When the As_Bi defect in orthorhombic Bi2 K4 Zn1 (space group C222_1, No. 20) (1 in 8) is calculated with DFT-r2SCAN, the a is 6.223 Å, the lattice parameter b is 10.53 Å, the c is 17.18 Å, the average distance from the impurity site to its closest neighbour is 2.281 Å and the relative variation of the volume per atom is -2.125 %. When tetragonal Ga1 Ni2 Sc3 (space group P4/mmm, No. 123) is calculated with DFT-r2SCAN, the a is 3.181 Å, the c is 9.857 Å, the D_calc is 5.362 g/cc, the mean nearest-neighbour distance is 2.749 Å and the minimum distance between any two atoms is 2.710 Å. We ran DFT-r2SCAN on tetragonal Rh3 Ru1 (space group I4/mmm, No. 139) and found that its a is 3.794 Å, its c is 7.617 Å, its D_calc is 12.41 g/cc, its mean nearest-neighbour distance is 2.683 Å and its minimum distance between any two atoms is 2.683 Å. When MoPO5 (space group P4/n) is calculated with DFT-r2SCAN, the a is 6.207 Å and the c is 4.233 Å. In experiments on it, a = 6.177, c = 4.293 Å. When the S_Te defect (next to 1 Ag and 3 Ga) in rhombohedral Ag1 Ga1 Te2 (space group R3m, No. 160) (1 in 14) is calculated with DFT-r2SCAN, the a is 4.437 Å, the c is 21.54 Å, the average of the 4 shortest interatomic distances from the doping site is 2.523 Å and the relative variation of the volume per atom is -2.285 %. We ran DFT-r2SCAN on the Au_Si defect in 2H-SiC (space group P6_3mc, No. 186) (2.78% Au) and found that its a is 3.087 Å, its c is 5.073 Å, its average of the 4 shortest interatomic distances from the doping site is 2.128 Å and its relative variation of the volume per atom is 1.282 %. When the Al_In defect in tetragonal Ge2 In1 Yb2 (space group P4/mbm, No. 127) (1 in 6) is calculated with DFT-r2SCAN, the a is 7.202 Å, the c is 4.307 Å, the average of the 4 shortest interatomic distances from the doping site is 2.763 Å and the relative variation of the volume per atom is -1.219 %. When the Sb_Te defect (next to 1 Be) in monoclinic Be1 Cd4 Te5 (space group Cm, No. 8) (1 in 15) is calculated with DFT-r2SCAN, the a is 7.797 Å, the lattice parameter b is 22.60 Å, the c is 4.456 Å, the average distance from the impurity site to its closest neighbour is 2.423 Å and the relative variation of the volume per atom is -0.319 %. We ran DFT-HSE06 on the Hf_Ti defect (site 2 of 2) in Th2S3-type Ti2O3 (6.25% Hf) and found that its a is 7.816 Å, its lattice parameter b is 2.841 Å, its c is 8.129 Å, its average of the 7 shortest interatomic distances from the doping site is 2.127 Å and its relative variation of the volume per atom is 1.539 %. When the Ba_Cs defect in cubic ordered Cs0.5Rb0.5Au (space group Fm-3m, No. 225) (1 in 8) is calculated with DFT-r2SCAN, the a is 8.352 Å, the average of the 8 shortest interatomic distances from the doping site is 3.322 Å and the relative variation of the volume per atom is -1.319 %. When orthorhombic Ag3 Au2 Cu2 (space group Cmmm, No. 65) is calculated with DFT-r2SCAN, the a is 4.132 Å, the lattice parameter b is 18.87 Å, the c is 2.832 Å, the D_calc is 12.71 g/cc, the mean nearest-neighbour distance is 2.630 Å and the minimum distance between any two atoms is 2.443 Å. We ran DFT-r2SCAN on the Mg_Si defect in eulytite (Bi4Si3O12) (1 in 6) and found that its a is 10.35 Å, its average of the 4 shortest interatomic distances from the doping site is 1.926 Å and its relative variation of the volume per atom is 1.172 %. We ran DFT-r2SCAN on the Te_Br defect (next to 2 Ca and 1 Mn) in a sheet of Br6 Ca2 Mn1 (1 in 18) and found that its a is 4.120 Å, its lattice parameter b is 21.46 Å, its out-of-plane distance between the outermost atoms is 3.433 Å, its average of the 3 shortest interatomic distances from the doping site is 2.960 Å and its change in the in-plane area per atom is 0.304 %. When tetragonal As4 Ga1 In4 N1 (space group I-4, No. 82) is calculated with DFT-r2SCAN, the a is 9.126 Å, the c is 5.810 Å, the D_calc is 5.784 g/cc, the mean nearest-neighbour distance is 2.322 Å and the minimum distance between any two atoms is 2.198 Å. We ran DFT-r2SCAN on Ge substituting for Si (next to 4 Ni) in VNiSi (space group P3m1) (1 in 12) and found that its a is 3.809 Å, its c is 9.747 Å, its average of the 4 shortest interatomic distances from the doping site is 2.361 Å and its relative variation of the volume per atom is 0.574 %. We ran DFT-r2SCAN on the H_N defect in monoclinic C1 Hf2 N2 Zr1 (space group C2/m, No. 12) (1 in 10) and found that its a is 5.615 Å, its lattice parameter b is 9.748 Å, its c is 3.244 Å, its average of the 6 shortest interatomic distances from the doping site is 2.368 Å and its relative variation of the volume per atom is 0.133 %. When tetragonal In1 Ir4 Ti3 (space group P4/mmm, No. 123) is calculated with DFT-r2SCAN, the a is 4.149 Å and the c is 7.116 Å. When CaAu3Sn3 (space group P21/m) is calculated with DFT-r2SCAN, the a is 8.514 Å, the lattice parameter b is 4.688 Å, the c is 9.287 Å, the D_calc is 9.876 g/cc, the mean nearest-neighbour distance is 2.827 Å and the lattice parameter β (conventional cell) is 116.4 deg. When the Co_Pd defect (next to 8 Pd and 4 Sc) in tetragonal Hf1 Pd6 Sc1 (space group P4/mmm, No. 123) (1 in 24) is calculated with DFT-r2SCAN, the a is 3.977 Å, the c is 7.904 Å, the average of the 12 shortest interatomic distances from the doping site is 2.795 Å and the relative variation of the volume per atom is -0.577 %. We ran DFT-r2SCAN on the Mg_In defect (site 2 of 6) in rhombohedral Al1 In6 P7 (space group R3m, No. 160) (1 in 18) and found that its a is 4.127 Å, its c is 70.89 Å, its average of the 4 shortest interatomic distances from the doping site is 2.517 Å and its relative variation of the volume per atom is -0.303 %. When the Zn_Mn defect in tetragonal Al2 Co1 Ir2 Mn1 Ti2 (space group P-4m2, No. 115) (1 in 4) is calculated with DFT-r2SCAN (remark: doubtful), the a is 4.262 Å, the c is 6.005 Å, the average of the 8 shortest interatomic distances from the doping site is 2.636 Å and the relative variation of the volume per atom is 1.451 %. We ran DFT-r2SCAN on Cu substituting for Rh in ZrRhAs (space group Pnma) (25% Cu) and found that its a is 6.616 Å, its lattice parameter b is 3.923 Å, its c is 7.602 Å, its average of the 12 shortest interatomic distances from the doping site is 2.850 Å and its relative variation of the volume per atom is -0.384 %. We ran DFT-r2SCAN on tetragonal Ga2 Mn1 S4 (space group I-4, No. 82) and found that its a is 5.457 Å and its c is 10.27 Å. In the lab, it shows a = 5.46 Å (single crystal, X-ray diffraction). We ran rVV10 on monoclinic Pt1 Se6 Ti1 V1 (space group Cm, No. 8) and found that its a is 13.60 Å, its lattice parameter b is 3.609 Å, its c is 8.481 Å, its D_calc is 6.388 g/cc, its mean nearest-neighbour distance is 2.510 Å and its lattice parameter β (conventional cell) is 106.5 deg. We ran r2SCAN+rVV10 on trigonal Br2 Co1 (space group P-3m1, No. 164) and found that its a is 3.720 Å, its c is 6.087 Å, its D_calc is 4.981 g/cc, its mean nearest-neighbour distance is 2.578 Å and its mean interlayer d-spacing is 6.087 Å. Measurements on it find a = 3.728 Å (CdI2 type) and a density of 4.909 g/cm³ (hexagonal, 298 K). We ran DFT-PBEsol on orthorhombic Co6 Fe1 Ga5 (space group Cmmm, No. 65) and found that its a is 4.012 Å, its lattice parameter b is 12.06 Å, its c is 5.639 Å, its D_calc is 9.223 g/cc, its mean nearest-neighbour distance is 2.440 Å and its minimum distance between any two atoms is 2.421 Å. We ran r2SCAN+rVV10 on the Br_Te defect (site 6 of 6) in trigonal Hf1 Mo3 Se2 Te6 (space group P3m1, No. 156) (1 in 24) and found that its a is 3.558 Å, its c is 27.76 Å, its average of the 3 shortest interatomic distances from the doping site is 2.752 Å and its relative variation of the volume per atom is -0.402 %. When hexagonal Fe3 Rh1 Zr2 (space group P6_3/mmc, No. 194) is calculated with DFT-PBEsol (remark: doubtful), the a is 4.860 Å and the c is 8.356 Å. We ran DFT-r2SCAN on YbTaO4 (space group P2/c) and found that its a is 5.050 Å, its lattice parameter b is 5.407 Å, its c is 5.228 Å, its D_calc is 9.779 g/cc, its mean nearest-neighbour distance is 1.968 Å and its lattice parameter β (conventional cell) is 96.00 deg. When the P_Se defect (site 2 of 2) in tetragonal Cu1 Se7 Y8 (space group I4/mmm, No. 139) (1 in 14) is calculated with DFT-r2SCAN, the a is 8.157 Å, the c is 11.53 Å, the average of the 6 shortest interatomic distances from the doping site is 2.784 Å and the relative variation of the volume per atom is -0.347 %. When the Br_S defect (site 2 of 2) in orthorhombic S1 Se1 (space group P2_12_12_1, No. 19) (1 in 16) is calculated with rVV10, the a is 6.757 Å, the lattice parameter b is 7.551 Å, the c is 8.419 Å, the average of the 2 shortest interatomic distances from the doping site is 2.839 Å and the relative variation of the volume per atom is 2.090 %. We ran DFT-r2SCAN on YRu6As4 (space group P-6m2) and found that its a is 7.127 Å and its c is 3.830 Å.